Relaxed structures from a DFT study of B on Nb's site in LiNbO3 (R3c)

They can include metastable forms and reference structures, such as a clean host or a free molecule. Learned potentials proposed many of the starting structures, and made any amorphous part.

A periodic cell (BLi16Nb15O48, charge -2), relaxed in r2SCAN with forces of up to 0.31 eV/Å left:
80
Lattice="-5.1376 -8.8986 0 -10.2753 0 0 -5.1376 -2.9662 -9.2559" pbc="T T T"
Li -5.142 -2.97 -8.857
Nb -18.019 -10.365 -8.568
Nb -12.843 -10.422 -8.566
Nb -15.375 -5.909 -8.565
Nb -10.273 -5.929 -8.53
O -9.362 -10.438 -7.789
O -14.639 -4.471 -7.792
O -6.828 -2.883 -7.792
O -14.572 -10.553 -7.701
O -12.16 -8.857 -7.678
O -17.265 -8.801 -7.698
O -14.406 -7.346 -7.696
O -11.945 -6.11 -7.654
O -6.801 -6.104 -7.678
O -9.589 -4.401 -7.65
O -11.865 -2.838 -7.677
O -9.295 -7.291 -7.647
Li -15.416 -8.903 -6.977
Li -10.333 -9.119 -6.868
Li -7.482 -4.39 -6.87
Li -12.993 -4.31 -6.885
Nb -12.868 -7.436 -6.28
Nb -7.68 -7.424 -6.283
Nb -10.283 -2.936 -6.281
O -16.124 -10.311 -5.37
O -13.836 -8.81 -5.369
O -8.67 -8.766 -5.357
O -11.182 -7.708 -5.392
O -16.286 -7.579 -5.363
O -13.535 -5.908 -5.362
O -8.287 -5.824 -5.397
O -11.359 -4.267 -5.4
O -8.627 -3.123 -5.355
B -5.14 -2.965 -5.278
O -10.823 -10.573 -5.24
O -5.981 -4.082 -5.237
O -14.022 -3.137 -5.241
Li -5.145 -5.843 -4.687
Li -7.627 -1.52 -4.691
Li -2.639 -1.53 -4.687
Li -10.278 -5.93 -4.634
Nb -10.272 -8.942 -3.951
Nb -12.885 -4.423 -3.955
Nb -7.67 -4.424 -3.95
Nb -15.413 -8.897 -3.933
O -11.957 -9.095 -3.068
O -6.813 -9.067 -3.05
O -9.593 -7.365 -3.113
O -11.858 -5.801 -3.114
O -6.698 -5.806 -3.066
O -9.374 -4.623 -3.112
O -12.174 -2.896 -3.068
O -14.716 -7.37 -3.046
O -4.25 -4.634 -3.017
O -7.022 -2.904 -3.01
O -9.302 -1.368 -3.044
O -4.147 -1.365 -3.009
Li -12.814 -7.402 -2.329
Li -7.729 -7.395 -2.328
Li -10.28 -2.997 -2.329
Li -5.137 -2.97 -2.228
Nb -10.278 -5.933 -1.653
Nb -5.131 -5.947 -1.608
Nb -7.724 -1.48 -1.611
Nb -2.561 -1.467 -1.607
O -8.444 -8.826 -0.792
O -11.257 -7.304 -0.809
O -13.7 -6.075 -0.789
O -8.597 -6.099 -0.804
O -10.97 -4.394 -0.804
O -8.687 -2.896 -0.792
O -13.523 -8.836 -0.743
O -6.138 -7.295 -0.749
O -5.813 -4.4 -0.723
O -3.559 -2.838 -0.724
O -11.17 -1.668 -0.743
O -6.045 -1.665 -0.717
Li -10.318 -8.869 -0.017
Li -7.707 -4.495 -0.021
Li -12.799 -4.431 -0.021

A periodic cell (BLi16Nb15O48), relaxed in r2SCAN with forces of up to 0.25 eV/Å left:
80
Lattice="-5.1376 -8.8986 0 -10.2753 0 0 -5.1376 -2.9662 -9.2559" pbc="T T T"
Li -10.245 -2.98 -9.253
Li -12.808 -7.39 -9.208
Li -20.411 -11.79 -9.141
Nb -17.961 -10.32 -8.606
Nb -10.245 -5.97 -8.561
Nb -12.728 -10.442 -8.452
Nb -15.431 -5.893 -8.512
O -9.351 -10.383 -7.971
O -17.234 -8.788 -7.694
O -9.288 -7.32 -7.668
O -11.947 -6.137 -7.68
O -6.842 -6.124 -7.709
O -9.635 -4.409 -7.657
O -11.88 -2.843 -7.672
O -14.454 -10.576 -7.645
O -12.134 -8.864 -7.599
O -14.411 -7.235 -7.626
O -14.966 -4.318 -7.402
O -6.631 -2.874 -7.435
Li -12.884 -4.453 -7.028
Li -10.232 -9.12 -6.865
Li -15.377 -8.87 -6.946
Li -7.834 -4.545 -6.882
B -5.622 -3.522 -6.496
Nb -10.343 -2.928 -6.269
Nb -7.691 -7.461 -6.243
Nb -12.811 -7.393 -6.224
O -4.806 -2.522 -5.74
O -6.293 -4.38 -5.541
O -16.114 -10.281 -5.372
O -13.815 -8.766 -5.36
O -8.674 -8.819 -5.356
O -8.436 -5.929 -5.379
O -13.512 -5.81 -5.361
O -11.455 -4.232 -5.371
O -10.867 -10.387 -5.282
O -16.299 -7.576 -5.343
O -11.164 -7.593 -5.301
O -8.713 -3.178 -5.331
Li -5.152 -5.843 -4.71
Li -7.658 -1.574 -4.673
Li -10.199 -5.954 -4.573
Li -7.676 -10.292 -4.529
Nb -7.645 -4.469 -4.008
Nb -15.367 -8.895 -3.919
Nb -10.226 -8.908 -3.905
Nb -12.771 -4.583 -3.838
O -11.924 -9.102 -3.079
O -6.665 -5.817 -3.078
O -9.35 -4.683 -3.069
O -4.255 -4.601 -3.123
O -12.181 -2.929 -3.084
O -7.042 -2.934 -3.058
O -6.776 -9.091 -3.029
O -14.687 -7.365 -3.04
O -9.504 -7.38 -2.998
O -11.805 -5.889 -3.001
O -9.281 -1.379 -3.036
O -4.085 -1.365 -3.017
Li -5.123 -2.969 -2.39
Li -12.793 -7.474 -2.266
Li -7.627 -7.426 -2.298
Li -10.242 -3.011 -2.337
Nb -10.126 -5.934 -1.555
Nb -5.105 -5.937 -1.624
Nb -7.671 -1.495 -1.625
Nb -2.53 -1.486 -1.587
O -13.647 -6.036 -0.865
O -13.453 -8.818 -0.791
O -11.162 -7.295 -0.758
O -5.801 -4.399 -0.75
O -5.995 -1.681 -0.753
O -6.096 -7.293 -0.703
O -10.873 -4.375 -0.719
O -3.516 -2.852 -0.71
O -11.122 -1.648 -0.705
O -8.314 -8.866 -0.649
O -8.508 -6.12 -0.623
O -8.668 -2.773 -0.618
Li -12.769 -4.446 -0.004

A periodic cell (BLi16Nb15O48, charge +2), relaxed in r2SCAN with forces of up to 0.33 eV/Å left:
80
Lattice="-5.1376 -8.8986 0 -10.2753 0 0 -5.1376 -2.9662 -9.2559" pbc="T T T"
Li -12.809 -7.407 -9.199
Li -7.727 -7.427 -9.21
Li -15.35 -2.993 -9.232
Nb -17.871 -10.356 -8.573
Nb -15.44 -5.974 -8.579
Nb -10.266 -5.947 -8.568
Nb -12.78 -10.446 -8.46
O -14.492 -10.608 -7.651
O -9.26 -7.268 -7.653
O -11.955 -6.155 -7.683
O -6.828 -6.137 -7.705
O -9.687 -4.375 -7.655
O -9.491 -10.437 -7.603
O -12.179 -8.878 -7.606
O -17.249 -8.843 -7.642
O -14.412 -7.251 -7.628
O -14.971 -4.335 -7.524
O -6.699 -2.993 -7.54
O -12.014 -2.853 -7.531
Li -12.936 -4.526 -7.028
Li -15.35 -8.909 -6.904
Li -10.302 -8.757 -6.949
Li -7.893 -4.553 -6.917
B -5.695 -3.651 -6.715
Nb -12.825 -7.382 -6.216
Nb -7.644 -7.418 -6.217
Nb -10.32 -2.956 -6.202
O -4.707 -2.233 -6.21
O -10.76 -10.322 -5.55
O -6.133 -4.25 -5.537
O -16.081 -10.286 -5.352
O -8.367 -5.864 -5.381
O -13.492 -5.765 -5.37
O -13.81 -8.753 -5.345
O -8.629 -8.762 -5.321
O -11.148 -7.603 -5.338
O -16.258 -7.549 -5.325
O -11.344 -4.296 -5.291
O -8.666 -3.164 -5.313
Li -10.178 -5.92 -4.663
Li -5.112 -5.792 -4.731
Li -7.718 -1.526 -4.638
Li -7.586 -10.235 -4.501
Nb -7.621 -4.438 -3.987
Nb -15.354 -8.866 -3.898
Nb -10.184 -8.883 -3.912
Nb -12.748 -4.613 -3.8
O -11.889 -9.149 -3.117
O -6.646 -5.807 -3.085
O -4.214 -4.626 -3.056
O -12.177 -2.94 -3.102
O -7 -2.92 -3.062
O -4.086 -1.39 -3.076
O -6.765 -9.091 -3.034
O -14.659 -7.367 -2.978
O -9.526 -7.384 -2.974
O -9.309 -4.69 -3.019
O -9.244 -1.36 -3.037
O -11.832 -5.94 -2.92
Li -10.244 -2.97 -2.393
Li -5.102 -2.972 -2.355
Li -12.814 -7.524 -2.25
Li -7.622 -7.455 -2.292
Nb -10.138 -5.932 -1.566
Nb -5.15 -5.949 -1.601
Nb -7.676 -1.499 -1.612
Nb -2.54 -1.506 -1.603
O -11.125 -1.689 -0.755
O -8.325 -8.871 -0.687
O -13.462 -8.836 -0.716
O -6.129 -7.307 -0.689
O -10.927 -4.414 -0.718
O -5.815 -4.405 -0.729
O -3.537 -2.856 -0.716
O -8.663 -2.812 -0.654
O -5.994 -1.667 -0.75
O -11.205 -7.295 -0.631
O -13.78 -6.143 -0.617
O -8.546 -6.146 -0.617
Li -5.045 -0.043 -0.008

A periodic cell (BLi16Nb15O48, charge +2, atomic moments summing to 1.7 μB), relaxed in r2SCAN with forces of up to 1.02 eV/Å left:
80
Lattice="-5.1376 -8.8986 0 -10.2753 0 0 -5.1376 -2.9662 -9.2559" pbc="T T T"
Li -12.78 -7.373 -9.23
Li -7.717 -7.416 -9.237
Li -15.294 -2.953 -9.169
Li -10.245 -2.995 -9.229
Nb -15.432 -6.029 -8.616
Nb -10.257 -5.95 -8.586
Nb -12.753 -10.445 -8.471
Nb -18.011 -10.348 -8.55
O -9.37 -10.454 -7.803
O -17.251 -8.815 -7.66
O -9.248 -7.282 -7.687
O -11.943 -6.187 -7.685
O -6.815 -6.123 -7.694
O -9.684 -4.396 -7.668
O -14.449 -10.589 -7.639
O -14.386 -7.276 -7.646
O -11.901 -2.853 -7.637
O -12.093 -8.95 -7.533
O -14.961 -4.369 -7.537
O -6.681 -3.041 -7.542
Li -10.176 -8.883 -7.067
Li -12.899 -4.507 -7.063
Li -15.366 -8.898 -6.927
Li -7.996 -4.579 -6.853
B -5.823 -3.907 -6.834
Nb -10.359 -2.921 -6.256
Nb -7.665 -7.451 -6.249
Nb -12.807 -7.396 -6.214
O -6.172 -4.393 -5.611
O -4.821 -2.388 -5.454
O -16.098 -10.278 -5.351
O -13.813 -8.764 -5.356
O -8.725 -8.793 -5.358
O -8.394 -5.901 -5.377
O -13.483 -5.808 -5.362
O -8.69 -3.206 -5.357
O -10.897 -10.475 -5.293
O -16.288 -7.573 -5.334
O -11.139 -7.604 -5.293
O -11.411 -4.26 -5.344
Li -10.23 -5.846 -4.717
Li -5.116 -5.834 -4.697
Li -7.889 -1.553 -4.57
Li -7.607 -10.208 -4.469
Nb -7.686 -4.46 -3.964
Nb -15.366 -8.846 -3.909
Nb -10.151 -8.723 -3.816
Nb -12.739 -4.595 -3.815
O -11.857 -9.074 -3.07
O -6.649 -5.793 -3.088
O -4.23 -4.593 -3.12
O -12.195 -2.909 -3.113
O -6.999 -2.894 -3.127
O -9.239 -1.35 -3.064
O -4.1 -1.311 -3.056
O -6.764 -9.071 -3.025
O -14.661 -7.338 -3.032
O -11.764 -5.902 -2.972
O -9.321 -4.636 -3.016
O -9.408 -7.29 -2.931
Li -10.264 -2.931 -2.406
Li -5.101 -2.948 -2.359
Li -12.795 -7.46 -2.242
Li -7.541 -7.419 -2.245
Nb -5.102 -5.927 -1.621
Nb -7.665 -1.483 -1.633
Nb -2.531 -1.486 -1.59
Nb -10.14 -5.948 -1.501
O -13.443 -8.823 -0.768
O -13.674 -6.073 -0.791
O -5.804 -4.395 -0.752
O -11.122 -1.678 -0.751
O -5.995 -1.683 -0.763
O -8.32 -8.853 -0.675
O -11.147 -7.293 -0.709
O -6.095 -7.281 -0.697
O -10.954 -4.386 -0.727
O -8.658 -2.796 -0.661
O -3.536 -2.849 -0.736
O -8.514 -6.106 -0.562

A periodic cell (BLi16Nb15O48, charge +4), relaxed in r2SCAN with forces of up to 0.58 eV/Å left:
80
Lattice="-5.1376 -8.8986 0 -10.2753 0 0 -5.1376 -2.9662 -9.2559" pbc="T T T"
Li -7.758 -7.43 -9.212
Li -12.797 -7.339 -9.205
Li -10.196 -3.001 -9.208
Nb -17.945 -10.401 -8.571
Nb -12.78 -10.338 -8.552
Nb -15.435 -5.912 -8.569
Nb -10.241 -5.912 -8.541
O -9.454 -10.706 -7.681
O -14.765 -4.198 -7.742
B -5.093 -2.957 -7.717
O -6.479 -2.852 -7.707
O -14.401 -10.61 -7.62
O -17.347 -8.872 -7.628
O -12.101 -8.861 -7.598
O -9.236 -7.268 -7.649
O -14.391 -7.183 -7.632
O -11.912 -6.137 -7.644
O -6.767 -6.045 -7.582
O -9.592 -4.377 -7.636
O -11.88 -2.851 -7.613
Li -12.863 -4.506 -7.06
Li -10.173 -8.908 -7.047
Li -7.688 -4.345 -7.003
Li -15.375 -8.885 -6.941
Nb -12.811 -7.387 -6.226
Nb -7.697 -7.417 -6.232
Nb -10.293 -2.963 -6.226
O -16.086 -10.306 -5.371
O -13.819 -8.759 -5.379
O -8.751 -8.795 -5.362
O -16.302 -7.57 -5.356
O -13.476 -5.786 -5.35
O -11.154 -7.658 -5.298
O -8.346 -5.854 -5.299
O -11.343 -4.293 -5.318
O -5.967 -4.239 -5.259
O -8.619 -3.205 -5.308
O -5.235 -3.129 -5.155
O -5.926 -2.046 -5.055
Li -10.276 -5.933 -4.84
Li -15.317 -5.986 -4.566
Li -7.604 -10.227 -4.488
Li -7.857 -1.517 -4.545
Nb -15.379 -8.87 -3.982
Nb -10.158 -8.76 -3.829
Nb -12.723 -4.609 -3.806
Nb -7.881 -4.485 -3.844
O -11.873 -9.133 -3.106
O -6.698 -5.752 -3.08
O -4.216 -4.622 -3.075
O -12.212 -2.923 -3.129
O -7.01 -2.92 -3.074
O -4.095 -1.358 -3.073
O -6.74 -9.089 -3.007
O -14.728 -7.361 -3.015
O -9.264 -1.302 -3.01
O -9.49 -7.313 -2.907
O -11.816 -5.932 -2.9
O -9.475 -4.587 -2.906
Li -12.859 -7.529 -2.322
Li -7.572 -7.421 -2.296
Li -5.095 -2.957 -2.274
Li -10.322 -2.853 -2.34
Nb -5.112 -5.859 -1.612
Nb -7.635 -1.499 -1.608
Nb -2.603 -1.498 -1.607
Nb -10.244 -5.928 -1.448
Li -15.401 -8.9 -1.158
O -13.463 -8.812 -0.792
O -6.132 -7.257 -0.788
O -11.145 -1.719 -0.806
O -8.331 -8.855 -0.683
O -13.75 -6.117 -0.672
O -5.818 -4.355 -0.721
O -3.545 -2.874 -0.717
O -8.659 -2.81 -0.696
O -5.972 -1.65 -0.718
O -11.206 -7.328 -0.607
O -8.56 -6.064 -0.604
O -10.986 -4.412 -0.593

A periodic cell (BLi16Nb15O48, charge -1, atomic moments summing to 0.9 μB), relaxed in r2SCAN with forces of up to 0.51 eV/Å left:
80
Lattice="-5.1376 -8.8986 0 -10.2753 0 0 -5.1376 -2.9662 -9.2559" pbc="T T T"
Li -5.145 -2.968 -8.855
Nb -18.028 -10.366 -8.558
Nb -12.84 -10.417 -8.554
Nb -15.377 -5.899 -8.554
Nb -10.276 -5.926 -8.536
O -9.371 -10.445 -7.793
O -14.646 -4.463 -7.779
O -6.821 -2.881 -7.785
O -14.568 -10.55 -7.689
O -12.159 -8.854 -7.657
O -17.272 -8.807 -7.686
O -14.413 -7.335 -7.681
O -9.291 -7.285 -7.652
O -11.948 -6.117 -7.657
O -6.807 -6.102 -7.656
O -9.602 -4.392 -7.657
O -11.871 -2.838 -7.657
Li -15.418 -8.901 -6.967
Li -10.309 -9.071 -6.897
Li -7.517 -4.397 -6.878
Li -12.976 -4.325 -6.896
Nb -12.866 -7.434 -6.281
Nb -7.681 -7.416 -6.29
Nb -10.287 -2.937 -6.281
O -16.113 -10.314 -5.362
O -13.838 -8.796 -5.36
O -8.702 -8.777 -5.367
O -11.182 -7.699 -5.374
O -16.303 -7.585 -5.353
O -13.53 -5.886 -5.358
O -8.302 -5.828 -5.38
O -11.355 -4.269 -5.382
O -8.612 -3.139 -5.356
O -5.988 -4.071 -5.282
O -14.03 -3.16 -5.285
B -5.13 -2.991 -5.326
O -5.642 -1.702 -5.305
Li -7.67 -1.507 -4.653
Li -2.61 -1.507 -4.666
Li -10.281 -5.928 -4.648
Li -5.141 -5.877 -4.649
Nb -15.414 -8.894 -3.925
Nb -10.236 -8.875 -3.919
Nb -12.847 -4.474 -3.918
Nb -7.73 -4.433 -3.922
O -11.94 -9.116 -3.093
O -9.566 -7.343 -3.081
O -11.845 -5.834 -3.09
O -6.692 -5.789 -3.081
O -9.401 -4.618 -3.083
O -12.189 -2.903 -3.076
O -6.817 -9.069 -3.048
O -14.718 -7.362 -3.046
O -4.244 -4.628 -3.028
O -7.024 -2.909 -3.028
O -9.298 -1.368 -3.043
O -4.15 -1.363 -3.029
Li -12.826 -7.434 -2.311
Li -7.693 -7.39 -2.304
Li -10.293 -2.97 -2.302
Li -5.139 -2.966 -2.239
Nb -10.281 -5.929 -1.597
Nb -5.125 -5.939 -1.601
Nb -7.722 -1.488 -1.609
Nb -2.57 -1.462 -1.6
O -13.507 -8.834 -0.754
O -8.444 -8.822 -0.783
O -11.251 -7.32 -0.789
O -6.151 -7.279 -0.756
O -13.698 -6.076 -0.783
O -8.595 -6.082 -0.778
O -10.992 -4.397 -0.782
O -8.694 -2.894 -0.783
O -5.814 -4.393 -0.727
O -3.564 -2.836 -0.726
O -11.176 -1.676 -0.744
O -6.042 -1.668 -0.724
Li -10.303 -8.893 -0.009
Li -7.7 -4.464 -0.013
Li -12.827 -4.426 -0.009

A periodic cell (BLi16Nb15O48, charge +1, atomic moments summing to 0.9 μB), relaxed in r2SCAN with forces of up to 0.44 eV/Å left:
80
Lattice="-5.1376 -8.8986 0 -10.2753 0 0 -5.1376 -2.9662 -9.2559" pbc="T T T"
Li -20.424 -11.805 -9.159
Li -17.938 -7.414 -9.243
Li -12.799 -7.389 -9.215
Li -10.247 -2.98 -9.248
Nb -17.974 -10.333 -8.581
Nb -10.249 -5.956 -8.569
Nb -12.747 -10.445 -8.464
Nb -15.431 -5.921 -8.53
O -9.359 -10.419 -7.886
O -17.241 -8.804 -7.678
O -9.272 -7.308 -7.678
O -11.939 -6.156 -7.677
O -6.832 -6.133 -7.696
O -9.646 -4.405 -7.658
O -11.886 -2.849 -7.664
O -14.459 -10.579 -7.645
O -12.124 -8.894 -7.588
O -14.399 -7.238 -7.627
O -6.676 -2.95 -7.484
O -14.966 -4.32 -7.427
Li -10.198 -8.941 -6.988
Li -12.872 -4.475 -7.025
Li -15.375 -8.882 -6.938
Li -7.878 -4.562 -6.884
B -5.696 -3.611 -6.595
Nb -10.343 -2.928 -6.262
Nb -7.683 -7.457 -6.241
Nb -12.809 -7.396 -6.219
O -4.922 -2.486 -5.77
O -6.253 -4.393 -5.546
O -16.104 -10.281 -5.363
O -13.818 -8.767 -5.361
O -8.705 -8.828 -5.372
O -8.423 -5.928 -5.375
O -13.493 -5.818 -5.353
O -11.449 -4.239 -5.366
O -10.929 -10.448 -5.338
O -16.299 -7.58 -5.334
O -11.147 -7.627 -5.312
O -8.709 -3.196 -5.332
Li -5.135 -5.846 -4.701
Li -10.212 -5.91 -4.61
Li -7.785 -1.551 -4.615
Li -7.614 -10.244 -4.488
Nb -7.653 -4.47 -3.988
Nb -15.363 -8.873 -3.912
Nb -10.175 -8.834 -3.865
Nb -12.749 -4.587 -3.823
O -11.884 -9.114 -3.092
O -6.657 -5.813 -3.076
O -4.238 -4.596 -3.124
O -12.169 -2.926 -3.083
O -7.018 -2.923 -3.085
O -9.251 -1.368 -3.056
O -4.088 -1.37 -3.053
O -6.772 -9.089 -3.032
O -14.672 -7.355 -3.035
O -9.473 -7.36 -2.969
O -11.779 -5.899 -2.991
O -9.338 -4.676 -3.048
Li -10.239 -2.98 -2.357
Li -5.113 -2.966 -2.362
Li -12.784 -7.473 -2.257
Li -7.589 -7.424 -2.262
Nb -5.103 -5.934 -1.62
Nb -7.667 -1.491 -1.624
Nb -2.526 -1.49 -1.586
Nb -10.137 -5.922 -1.525
O -13.446 -8.817 -0.787
O -13.66 -6.054 -0.826
O -5.799 -4.394 -0.753
O -5.99 -1.681 -0.755
O -8.32 -8.859 -0.671
O -11.161 -7.288 -0.739
O -6.092 -7.289 -0.697
O -10.895 -4.371 -0.705
O -3.519 -2.852 -0.718
O -11.121 -1.651 -0.711
O -8.51 -6.115 -0.607
O -8.665 -2.777 -0.632

A periodic cell (BLi16Nb15O48, charge +3, atomic moments summing to 0.9 μB), relaxed in r2SCAN with forces of up to 0.39 eV/Å left:
80
Lattice="-5.1376 -8.8986 0 -10.2753 0 0 -5.1376 -2.9662 -9.2559" pbc="T T T"
Li -12.8 -7.352 -9.211
Li -7.736 -7.444 -9.205
Li -10.199 -2.995 -9.205
Nb -17.939 -10.404 -8.576
Nb -12.772 -10.353 -8.555
Nb -15.435 -5.929 -8.572
Nb -10.229 -5.924 -8.531
O -6.471 -2.862 -7.752
O -9.438 -10.729 -7.68
O -14.771 -4.225 -7.726
B -5.086 -2.976 -7.699
O -14.402 -10.622 -7.63
O -17.34 -8.877 -7.633
O -12.111 -8.866 -7.604
O -9.253 -7.294 -7.634
O -14.398 -7.207 -7.633
O -11.913 -6.14 -7.645
O -6.784 -6.077 -7.62
O -9.571 -4.401 -7.613
O -11.867 -2.86 -7.628
Li -12.861 -4.504 -7.066
Li -10.182 -8.963 -7.002
Li -15.379 -8.899 -6.945
Li -7.628 -4.351 -6.931
Nb -12.814 -7.39 -6.229
Nb -7.696 -7.412 -6.224
Nb -10.286 -2.965 -6.219
O -16.09 -10.307 -5.372
O -13.812 -8.764 -5.375
O -8.73 -8.791 -5.352
O -16.291 -7.57 -5.359
O -13.491 -5.789 -5.361
O -11.158 -7.648 -5.301
O -8.304 -5.838 -5.316
O -11.348 -4.302 -5.326
O -6.038 -4.098 -5.25
O -8.648 -3.182 -5.276
O -5.258 -2.946 -5.184
O -5.944 -1.791 -5.182
Li -10.229 -5.928 -4.804
Li -5.1 -5.877 -4.608
Li -7.609 -10.238 -4.489
Li -7.816 -1.518 -4.535
Nb -15.374 -8.865 -3.979
Nb -10.195 -8.812 -3.848
Nb -12.737 -4.616 -3.818
Nb -7.802 -4.445 -3.828
O -11.888 -9.116 -3.061
O -6.697 -5.774 -3.059
O -4.219 -4.635 -3.072
O -12.215 -2.932 -3.137
O -4.101 -1.374 -3.069
O -6.741 -9.095 -3.007
O -14.72 -7.371 -3.004
O -7.041 -2.92 -2.987
O -9.268 -1.298 -2.998
O -9.514 -7.353 -2.928
O -11.833 -5.934 -2.907
O -9.454 -4.622 -2.943
Li -10.313 -2.884 -2.357
Li -12.859 -7.529 -2.293
Li -7.586 -7.423 -2.31
Li -5.112 -2.972 -2.314
Nb -5.112 -5.869 -1.609
Nb -7.638 -1.512 -1.584
Nb -2.605 -1.509 -1.611
Nb -10.224 -5.94 -1.488
Li -15.402 -8.916 -1.143
O -13.478 -8.815 -0.777
O -6.128 -7.271 -0.784
O -11.151 -1.734 -0.812
O -8.339 -8.869 -0.69
O -13.744 -6.117 -0.673
O -5.812 -4.37 -0.71
O -3.545 -2.886 -0.714
O -8.668 -2.814 -0.666
O -5.976 -1.649 -0.69
O -11.209 -7.321 -0.623
O -8.55 -6.087 -0.624
O -10.963 -4.424 -0.621

A periodic cell (BLi16Nb15O48, charge +2, atomic moments summing to 1.7 μB), relaxed in r2SCAN with forces of up to 0.37 eV/Å left:
80
Lattice="-5.1376 -8.8986 0 -10.2753 0 0 -5.1376 -2.9662 -9.2559" pbc="T T T"
Li -15.383 -11.831 -9.251
Li -7.783 -7.422 -9.207
Li -12.831 -7.317 -9.199
Nb -17.888 -10.372 -8.673
Nb -15.491 -5.901 -8.553
Nb -12.825 -10.324 -8.539
Nb -10.275 -5.875 -8.534
O -9.462 -10.714 -7.798
O -9.299 -7.285 -7.681
O -14.832 -4.192 -7.741
B -5.121 -2.928 -7.732
O -11.88 -2.847 -7.665
O -6.502 -2.793 -7.669
O -14.451 -10.58 -7.623
O -17.39 -8.87 -7.642
O -12.122 -8.844 -7.574
O -14.446 -7.169 -7.622
O -11.959 -6.102 -7.645
O -6.853 -6.092 -7.622
O -9.59 -4.378 -7.619
Li -10.16 -8.971 -7.172
Li -12.928 -4.441 -7.051
Li -15.449 -8.864 -6.945
Li -7.544 -4.309 -6.894
Nb -12.819 -7.364 -6.214
Nb -7.803 -7.396 -6.231
Nb -10.328 -2.959 -6.225
O -16.136 -10.296 -5.376
O -8.856 -8.844 -5.399
O -13.855 -8.737 -5.377
O -16.386 -7.591 -5.362
O -11.196 -7.569 -5.254
O -8.523 -5.96 -5.276
O -13.534 -5.801 -5.343
O -6.303 -4.504 -5.325
O -11.408 -4.267 -5.32
O -8.695 -3.148 -5.294
O -3.682 -2.928 -5.299
O -4.897 -2.662 -5.242
Li -5.156 -5.892 -4.692
Li -10.299 -5.795 -4.607
Li -7.651 -10.229 -4.515
Li -7.915 -1.484 -4.494
Nb -15.427 -8.84 -3.99
Nb -7.586 -4.459 -4.015
Nb -10.18 -8.726 -3.829
Nb -12.81 -4.574 -3.812
O -11.905 -9.156 -3.18
O -4.287 -4.614 -3.062
O -12.232 -2.923 -3.069
O -7.031 -2.875 -3.066
O -6.793 -9.079 -3.013
O -14.766 -7.368 -3.005
O -9.472 -4.671 -2.992
O -9.311 -1.291 -3.024
O -4.139 -1.322 -3.037
O -9.506 -7.341 -2.859
O -11.872 -5.892 -2.935
O -6.77 -5.814 -2.942
Li -10.305 -2.903 -2.416
Li -12.854 -7.518 -2.341
Li -5.147 -2.929 -2.322
Li -7.611 -7.415 -2.244
Nb -5.181 -5.854 -1.602
Nb -10.184 -5.769 -1.573
Nb -7.673 -1.536 -1.63
Nb -2.619 -1.481 -1.595
Li -15.386 -8.872 -1.154
O -13.464 -8.815 -0.857
O -11.18 -1.664 -0.778
O -8.36 -8.835 -0.668
O -11.242 -7.254 -0.687
O -6.152 -7.27 -0.734
O -13.791 -6.093 -0.691
O -5.855 -4.346 -0.698
O -3.581 -2.851 -0.709
O -8.703 -2.806 -0.686
O -6.008 -1.636 -0.714
O -8.584 -6.039 -0.579
O -11.017 -4.349 -0.626

A periodic cell (BLi16Nb15O48, charge +2), relaxed in r2SCAN with forces of up to 0.25 eV/Å left:
80
Lattice="-5.1376 -8.8986 0 -10.2753 0 0 -5.1376 -2.9662 -9.2559" pbc="T T T"
Li -15.394 -11.832 -9.215
Li -7.774 -7.395 -9.22
Li -12.861 -7.345 -9.206
Nb -17.974 -10.39 -8.597
Nb -12.844 -10.334 -8.576
Nb -15.46 -5.865 -8.555
Nb -10.302 -5.87 -8.531
O -9.478 -10.677 -7.7
O -12.143 -8.835 -7.654
O -9.285 -7.251 -7.663
O -14.856 -4.171 -7.745
O -11.876 -2.826 -7.664
O -6.542 -2.776 -7.666
O -14.478 -10.573 -7.649
O -17.374 -8.858 -7.648
O -14.431 -7.168 -7.64
O -11.952 -6.078 -7.614
O -6.82 -6.078 -7.631
O -9.586 -4.364 -7.634
B -5.153 -2.907 -7.591
Li -10.224 -8.884 -7.076
Li -15.433 -8.871 -6.951
Li -13.023 -4.325 -6.882
Li -7.574 -4.328 -6.886
Nb -7.754 -7.397 -6.25
Nb -12.843 -7.408 -6.222
Nb -10.288 -2.955 -6.225
O -16.137 -10.317 -5.373
O -13.859 -8.788 -5.391
O -8.797 -8.803 -5.396
O -16.347 -7.578 -5.371
O -5.148 -3.078 -5.353
O -11.156 -7.681 -5.336
O -8.344 -5.834 -5.324
O -11.367 -4.261 -5.339
O -13.947 -3.282 -5.302
O -8.601 -3.14 -5.336
O -13.497 -5.945 -5.248
O -5.926 -4.292 -5.248
Li -2.709 -1.563 -4.703
Li -15.377 -5.938 -4.579
Li -10.315 -5.831 -4.648
Li -7.892 -1.478 -4.499
Nb -15.461 -8.865 -3.983
Nb -10.174 -8.729 -3.851
Nb -12.857 -4.471 -3.86
Nb -7.714 -4.424 -3.895
O -11.895 -9.114 -3.147
O -12.198 -2.898 -3.051
O -7.021 -2.853 -3.065
O -4.141 -1.337 -3.095
O -6.79 -9.049 -2.988
O -14.782 -7.381 -2.998
O -11.811 -5.828 -2.989
O -6.727 -5.777 -3.021
O -9.38 -4.58 -2.974
O -4.258 -4.636 -2.986
O -9.301 -1.29 -3.013
O -9.501 -7.289 -2.94
Li -5.135 -2.924 -2.46
Li -12.863 -7.449 -2.381
Li -7.631 -7.377 -2.263
Li -10.31 -2.879 -2.344
Nb -5.16 -5.854 -1.578
Nb -7.667 -1.488 -1.624
Nb -2.631 -1.483 -1.616
Nb -10.292 -5.839 -1.548
Li -15.408 -8.881 -1.126
O -13.478 -8.782 -0.824
O -6.17 -7.273 -0.768
O -11.192 -1.659 -0.776
O -8.397 -8.834 -0.696
O -11.25 -7.25 -0.667
O -13.78 -6.088 -0.671
O -5.871 -4.36 -0.68
O -10.997 -4.334 -0.651
O -8.697 -2.775 -0.691
O -3.587 -2.838 -0.721
O -6.015 -1.613 -0.707
O -8.619 -6.061 -0.644
